First-principles data

Q: What does PBEsol give for ordered InP0.25As0.5Sb0.25 (P3m1, #156)?
A: The shear modulus (Hill average) is 23.81 GPa, the Young's modulus (Hill average) is 62.17 GPa, the elastic constant C11 is 86.35 GPa, the elastic constant C12 is 41.00 GPa, the elastic constant C13 is 30.14 GPa and the elastic constant C33 is 105.0 GPa.

Task: estimate the r²SCAN result for VWGe2Si2 (P4/mmm, #123) ((001) plane strained biaxially by +1%).
Answer: volume 14 Å³ per atom

Q: What does PET-OMAD-S (machine-learned potential) give for LaY5O9 (Cm, #8) ((001) plane strained biaxially by +0.8%)?
A: The energy relative to the unstrained cell is 1.404 meV/atom and the mean in-plane stress, positive in tension is 1.941 GPa.

Task: estimate the PBE result for MgHfTa2O8 (C2, #5) (uniaxial strain ε = -0.5% along [001]).
Answer: lattice constant a 6.801 Å, lattice constant b 10.82 Å, lattice constant c 4.918 Å, density 8.528 g/cm³, mean distance to the nearest neighbour 1.951 Å and shortest distance from Mg to its first shell of neighbours 2.099 Å

Task: estimate the r²SCAN result for BVO4 (I-4, #82) (at a pressure of 2 GPa).
Answer: lattice constant a 4.596 Å, lattice constant c 7.216 Å, density 2.739 g/cm³, mean distance to the nearest neighbour 1.502 Å, shortest distance from V to its first shell of neighbours 1.707 Å and longest distance from V to its first shell of neighbours 1.707 Å

Task: estimate the PBE+D3(BJ) result for TiSSe (P3m1).
Answer: formation energy -1.3 eV per atom

Q: What does r²SCAN give for YGa5N6 (P-3m1, #164)?
A: The volume is 10 Å³ per atom.

Q: What does PBEsol give for Rh3Pb2S2 (R-3m) (+1% biaxial strain in the (0001) plane)?
A: The volume is 19 Å³ per atom.

Task: estimate the PBE+D3(BJ) result for wurtzite indium monoantimonide (remark: without LO-TO splitting).
Answer: highest zone-center phonon 176 cm⁻¹
In the lab, InSb (zinc blende, F-43m) shows a highest zone-centre phonon of 180 cm⁻¹ (Raman spectroscopy).

Task: estimate the GFN1-xTB (tight binding) result for CSi3 (P-4m2, #115).
Answer: elastic constant C44 89.36 GPa, Poisson's ratio (Hill average) 0.278, Vickers hardness (empirical estimate) 10.16 GPa, longitudinal speed of sound in a polycrystal 9.368 km/s, transverse speed of sound in a polycrystal 5.196 km/s and elastic Debye temperature 683.3 K

Task: estimate the PW91 result for SrSnZr2O6 (Pmm2, #25) (remark: doubtful: it includes the strain energy of another functional's geometry).
Answer: formation energy -2.9 eV per atom

Task: estimate the MACE-MPA-0 (machine-learned potential) result for Sc2Ge2O7 (Fd-3m) (-1.6% biaxial strain in the (111) plane).
Answer: volume 10 Å³ per atom

Task: estimate the SevenNet-0 (machine-learned potential) result for Mo3CrN4 (P-6m2) (+1.6% biaxial strain in the (0001) plane, other dimensions held).
Answer: energy relative to the unstrained cell 9.981 meV/atom and mean in-plane stress, positive in tension 9.380 GPa

Q: What does PBE+D3 give for PbHgSe2 (R3m, #160)?
A: The volume is 32 Å³ per atom.

Task: estimate the PBEsol result for Ba2ZrSnO6 (P4/mmm).
Answer: shear modulus (Hill average) 96.84 GPa, Young's modulus (Hill average) 241.2 GPa, elastic constant C11 287.4 GPa, elastic constant C12 103.8 GPa and elastic constant C13 85.65 GPa

Task: estimate the LDA result for rubidium hydroxide (P21/m, #11) (+1.5% biaxial (010) strain at constant perpendicular cell length).
Answer: electron effective mass 0.40 electron masses